Simulation summary

Compound & Space group & Case & measured & Theory & Result \\
\hline
Cs2Bi6O3S6Cl2 & C2/m & - & - & HSE06 & computed band gap 1.1 eV \\
La3NTe & Cmcm & - & - & PBEsol & density 7.26 g/cm³; energy above competing phases 31 meV/atom; states at Fermi level 0.98 per eV per atom \\
La2MgO2Se2 & P42/nmc & - & - & r2SCAN+rVV10 & volume 22 Å³ per atom \\
CsCu3Co4Mn2O12 & P-1 & - & - & r2SCAN+U & volume 12 Å³ per atom \\
(110)-oriented Al3BN4 surface & I-42m & - & - & r2SCAN & ionization energy 5.6 eV \\
CaTeF6 & Fm-3m & - & - & r2SCAN0 & volume 20 Å³ per atom \\
Ni2Ga3 & P-3m1 & - & - & r2SCAN & magnetic moment 0.0 μB per atom \\
LiTcP & P4/nmm & - & - & r2SCAN & shear modulus 37 GPa; Young's modulus 97 GPa \\
PbSiC2 & P-4m2 & - & - & r2SCAN & computed band gap 1.2 eV \\
(211)-oriented Zr6In2N surface & Fm-3m & - & - & r2SCAN & work function 3.7 eV \\
NaLa10Ru6Rh4Si8O & Amm2 & - & - & r2SCAN & formation energy -1.0 eV per atom \\
Zr2Au2N & R-3m & - & - & r2SCAN & density 11.60 g/cm³; cohesive energy 5.58 eV/atom; states at Fermi level 0.69 per eV per atom \\
(110)-oriented pyrochlore Y2Ru2O7 surface & - & - & - & the study of adsorption in HSE06 (starting from r2SCAN's structures) & adsorption energy of H by HSE06 -1.34 eV \\
rock-salt YO & - & - & - & r2SCAN & volume 14 Å³ per atom \\
ordered AgInTe1.5S0.5 & C2 & - & - & r2SCAN+rVV10 & magnetic moment 0.0 μB per atom \\
Ag16FeAl7B8O32 & I-4 & - & - & HSE06 & computed band gap 2.2 eV \\
κ-Ga2O3 & - & - & smallest direct gap = 4.9 eV (ε (κ)) & HSE06 & computed least direct gap 4.28 eV \\
(001)-oriented TiMoN2 surface & Pmmn & - & - & r2SCAN & adsorption energy of H2O by r2SCAN -0.77 eV; adsorption energy of NH3 by r2SCAN -1.11 eV; adsorption energy of H2O less that of NH3 by r2SCAN 0.34 eV \\
PbIn2O4 & Pnma & - & - & r2SCAN+rVV10 & magnetic moment 0.0 μB per atom \\
Fe8TiO14 & R3 & - & - & r2SCAN+U & Young's modulus 228 GPa \\
ilmenite CdTiO3 & R-3 & - & - & PBEsol & magnetic moment 0.0 μB per atom \\
ordered LiAlSe0.5S1.5 & C2 & - & - & r2SCAN & volume 21 Å³ per atom \\
ScZrNbAl3 & R3m & - & - & a learned potential, on a structure that the potential relaxed and DFT didn't & volume by a learned potential, on a structure that it relaxed and DFT didn't 18.63 Å³ per atom; formation energy by a learned potential, on a structure that it relaxed and DFT didn't -0.434 eV per atom; energy above rivals by a learned potential, on a structure that it relaxed and DFT didn't 30 meV per atom \\
CaMgSn & Pnma & - & volume = 26.68 Å³/atom (diffraction) & r2SCAN & volume 27 Å³ per atom \\
W2Mn4Fe8Si4Bi5 & Cmmm & - & - & r2SCAN & density 9.53 g/cm³; cohesive energy 4.07 eV/atom; states at Fermi level 0.481 per eV per atom \\
LuInF6 & R-3 & - & - & HSE06 & computed least direct gap 8.17 eV \\
Li3CaYSiN4 & C2/m & (111) surface & - & r2SCAN & surface energy 1.2 J/m² \\
Hf3TaC3N & Pm-3m & - & - & r2SCAN & formation energy -1.2 eV per atom \\
inverse spinel MgGa2O4 & Imma & - & - & r2SCAN & volume 10 Å³ per atom \\
Zr3NiO & Cmcm & - & - & r2SCAN & density 7.21 g/cm³; energy above competing phases -25 meV/atom; cohesive energy 6.31 eV/atom; states at Fermi level 0.63 per eV per atom \\
KTlZnB2O5 & P-1 & - & - & HSE06 & computed least direct gap 4.80 eV \\
ScNi4Sb2 & P4_2/mnm & - & - & PBEsol & formation energy -0.4 eV per atom \\